Simulation summary

rev-vdW-DF2 run on Sn2SiC [P-6m2] finished: cell volume per atom = 24 A^3/atom
GGA-PBEsol run on B20 chromium monosilicide finished: cell volume per atom = 12 A^3/atom [experiment: volume = 12.33 Å³/atom (diffraction)]